PET-MAD-S 1.6 (machine-learned potential) predicts that tetragonal Zr4PtAg (P4/mmm, No. 123) has an atomic volume of 20.8 Å³ per atom. DFT-PBEsol gives tetragonal Rb4OBr2 (I4/mmm, No. 139) an atomic volume of 35.6 Å³ per atom. As measured, Rb4OBr2 (I4/mmm) has a volume of 36.52 Å³/atom (diffraction). DFT (r2SCAN) predicts that orthorhombic BeCdSe2 (Pmc21, No. 26) has an atomic volume of 22.4 Å³ per atom. r²SCAN+D3(BJ) predicts that monoclinic La3ScI4Br4 (Cm, No. 8) has an atomic volume of 36.2 Å³ per atom. DFT (r2SCAN) predicts that monoclinic AlTaO4 (P21, No. 4) has an atomic volume of 9.8 Å³ per atom. Experimentally, AlTaO4 (C2/m) has a volume of 11.73 Å³/atom (diffraction). DFT-PBEsol gives Ca2Co3O8 (C2/m) an atomic volume of 10.9 Å³ per atom. MACE-MPA-0 (machine-learned potential) predicts that tetragonal YPt3As (I4mm, No. 107) has an atomic volume of 18.7 Å³ per atom. SevenNet-0 (machine-learned potential) predicts that orthorhombic VW (Cmmm, No. 65) has an atomic volume of 14.9 Å³ per atom. DFT-PBEsol predicts that Cs2SCl4Br2 (I4/mmm) has an atomic volume of 30.3 Å³ per atom. DFT (r2SCAN) gives Fe6CoGe (C2/m) an atomic volume of 11.8 Å³ per atom. DFT (r2SCAN) predicts that orthorhombic CsYbI3 (Pnma, No. 62) has an atomic volume of 45.8 Å³ per atom. rVV10 predicts that monoclinic Zn8Te3Se5 (Cm, No. 8) has an atomic volume of 25.8 Å³ per atom. DFT-PBEsol predicts that orthorhombic BaIrP (Cmce, No. 64) has an atomic volume of 24.1 Å³ per atom. DFT (r2SCAN) gives hexagonal Ti2Al (P-62m, No. 189) an atomic volume of 16.7 Å³ per atom. DFT-PBEsol gives tetragonal LiCu4Zn4 (I4/mmm, No. 139) an atomic volume of 12.3 Å³ per atom. DFT-PBEsol predicts that monoclinic Nb6Mo (C2/m, No. 12) has an atomic volume of 17.2 Å³ per atom. hybrid DFT (HSE06) predicts that orthorhombic La2OSe2 (Cmc21, No. 36) has an atomic volume of 25.7 Å³ per atom. DFT-PBEsol gives monoclinic ScAl3Se4Te2 (C2, No. 5) an atomic volume of 24.2 Å³ per atom. DFT-PBEsol gives monoclinic CuTi2Si2 (C2/m, No. 12) an atomic volume of 14.0 Å³ per atom. DFT-PBEsol gives monoclinic TaMo10 (C2/m, No. 12) an atomic volume of 15.5 Å³ per atom. SevenNet-l3i5 (machine-learned potential) gives monoclinic PbN3Br (P21/m, No. 11) an atomic volume of 19.4 Å³ per atom. HSE12s gives tetragonal MgYAgAu (I4/mmm, No. 139) an atomic volume of 21.1 Å³ per atom. DFT (LDA) predicts that Pu4BiSb3 (Pm-3m) has an atomic volume of 28.7 Å³ per atom. MACE-MPA-0+D3(BJ) (machine-learned potential) predicts that Bi5SbTe2S7 (Cm) has an atomic volume of 27.5 Å³ per atom. SevenNet-0 (machine-learned potential) predicts that Zn2HgBiI3 (Pm) has an atomic volume of 40.1 Å³ per atom. HSE06+D3 gives Sb2S2Te (R-3m) an atomic volume of 27.1 Å³ per atom. DFT-PBEsol predicts that rhombohedral BaZn2Al (R3m, No. 160) has an atomic volume of 24.4 Å³ per atom. DFT-PBEsol gives orthorhombic CoPTe (Pmn21, No. 31) an atomic volume of 16.5 Å³ per atom. DFT (r2SCAN) gives vacancy-ordered double perovskite Rb2HfCl6 (Fm-3m, No. 225) an atomic volume of 29.4 Å³ per atom. rev-vdW-DF2 gives monoclinic Mo2VS3Se3 (Cm, No. 8) an atomic volume of 18.8 Å³ per atom. PET-OMat-S (machine-learned potential) gives monoclinic Y6PSe3S2 (C2/m, No. 12) an atomic volume of 22.9 Å³ per atom. MACE-MPA-0 (machine-learned potential) predicts that tetragonal CdZn2O3 (I4/mmm, No. 139) has an atomic volume of 11.5 Å³ per atom.